## monoclinic benzene (C6H6) (P21/c), 4 GPa
rVV10 results
computed energy band gap: 3.69 eV

## Pd5S5O3 (Cm)
DFT (PBEsol) results
electronic density of states near the Fermi level (within about 0.4 eV): 0.439 states/eV per atom

## AuTa5 (C2/m)
r2SCAN-L results
electronic density of states near the Fermi level (within about 0.2 eV): 0.797 states/eV per atom

## Au3YO6 (C2/m)
MACE-MPA-0+D3(BJ) (machine-learned potential) results
Voigt–Reuss–Hill shear modulus: 34.48 GPa
E_Hill: 93.58 GPa
ν_H: 0.357
isotropic aggregate V_P: 4.119 km s⁻¹
polycrystalline shear wave velocity: 1.942 km s⁻¹
θ_D from elastic constants: 269.4 K

## CuScO3 (Pbcm)
MACE-MPA-0 (machine-learned potential) results
softest optical mode frequency at q = 0 (negative if unstable): -140.5 cm-1

## BiFePb2O6 (Fm-3m)
LAK results
net magnetic moment μ: 0.50 μ_B/atom

## C14H12O8S4 (P-1), (001) in-plane biaxial strain of +2%
r2SCAN+D3(BJ) results
harmonic mean of the directional hole effective masses: 2.393 m₀

## Sc2PtCoGa4 (Amm2)
MACE-MPA-0 (machine-learned potential) results
ΔH_f: -0.71 eV atom⁻¹

## Pb3GeO8 (P2)
hybrid DFT (HSE06) results
computed min. direct gap: 0.726 eV

## PdRb2BrCl2I (Amm2)
MN15-L results
computed min. direct gap: 1.229 eV

## Ni3PtPd2 (R-3m)
MACE-MPA-0 (machine-learned potential) results
remark: without LO-TO splitting
ω_max(Γ): 252 cm-1

## Bi2GeN (P63/mmc), lattice fixed to that of Sc2GeN
SCAN results
electronic density of states near the Fermi level (within about 0.2 eV): 0.398 states/eV per atom

## In2PSb (P3m1)
hybrid DFT (HSE06) results
computed energy band gap: 0.00 eV

## TiHfPb2O6 (P4/mmm)
DFT (PBEsol) results
remark: doubtful
average electron effective mass: 0.73 m₀

## Hf2TiS6 (P-31m)
optPBE-vdW results
Voigt–Reuss–Hill shear modulus: 23.17 GPa
E_Hill: 56.91 GPa
elastic tensor component C11: 137.3 GPa
elastic tensor component C12: 27.54 GPa
elastic tensor component C13: 7.65 GPa

## TaNbPd6 (P-6m2), +2% biaxial strain in the (11-20) plane, other dimensions held
DFT (r2SCAN) results
remark: doubtful
strain energy per atom: 18.05 meV atom⁻¹

## CaNiGe2 (Cmcm)
r2SCAN+rVV10 results
ΔH_f: -0.59 eV atom⁻¹

## Ca2PH (P4/nmm)
PET-OMat-S (machine-learned potential) results
Voigt–Reuss–Hill shear modulus: 32.55 GPa
E_Hill: 80.63 GPa
elastic tensor component C11: 77.70 GPa
elastic tensor component C12: 44.49 GPa
elastic tensor component C13: 19.63 GPa
elastic tensor component C33: 145.0 GPa

## Al2Cu3CoHf2 (P3m1), +0.8% uniaxial strain parallel to [11-20]
hybrid DFT (HSE06) results
electronic density of states near the Fermi level (within about 0.2 eV): 0.406 states/eV per atom
strain energy per atom: 0.557 meV atom⁻¹
stress along the uniaxial loading direction (positive for tension): 1.496 GPa

## Nb2WS4Se2 (P3m1), (0001) in-plane biaxial strain of +3%
GFN1-xTB (tight binding) results
remark: doubtful: it relaxed to a cell whose proportions differ from the given one's by over 8%
electronic density of states near the Fermi level (within about 0.2 eV): 1.075 states/eV per atom
strain energy per atom: 15.05 meV atom⁻¹
direction-averaged in-plane stress σ_ip (positive for tension): 4.226 GPa

## MnV2 (I4/mmm)
r2SCAN+SOC results
electronic density of states near the Fermi level (within about 0.2 eV): 0.464 states/eV per atom

## CdTlZr4C2 (P-6m2)
DFT (r2SCAN) results
ΔH_f: -0.73 eV atom⁻¹

## CoAuIn (Imma)
PET-OMat-S (machine-learned potential) results
bulk modulus B_0: 94 GPa

## NaIn3 (Pm-3m)
DFT (PBEsol) results
electronic density of states near the Fermi level (within about 0.4 eV): 0.432 states/eV per atom
Voigt–Reuss–Hill shear modulus: 15.30 GPa
E_Hill: 40.05 GPa
elastic tensor component C11: 48.91 GPa
elastic tensor component C12: 27.97 GPa
elastic tensor component C44: 19.72 GPa

## PtZnLa2O6 (R-3)
DFT (PBEsol) results
volume: 12.3 Å3/atom

## C8H4N2S2 (P21/c)
rVV10 results
volume: 11.5 Å3/atom
measured: volume 11.69 Å³/atom (153 K, diffraction)

## SnGa2ZnO6 (R3), [11-20] axis strained by +3%, remaining dimensions unchanged
DFT (r2SCAN) results
average electron effective mass: 0.22 m₀

## Hf7NbC2N2 (Pmm2)
MACE-MPA-0 (machine-learned potential) results
softest optical mode frequency at q = 0 (negative if unstable): 28.77 cm-1

## FeCaOS (Cmc21)
DFT (PBEsol) results
ΔH_f: -1.62 eV atom⁻¹

## β-TaLi3O4 (C2/c), +1% uniaxial strain parallel to [001]
DFT (PBEsol) results
strain energy per atom: 0.379 meV atom⁻¹
stress along the uniaxial loading direction (positive for tension): 1.536 GPa

## CaAl2As2 (R-3m), +5.4% shear strain between [1-100] and [11-20]
PET-OMat-S (machine-learned potential) results
strain energy per atom: 10.13 meV atom⁻¹
shearing stress: 2.524 GPa

## FeNb6Sb2 (P-62m)
OFR2 results
remark: doubtful: it includes the strain energy of another functional's geometry
ΔH_f: -0.16 eV atom⁻¹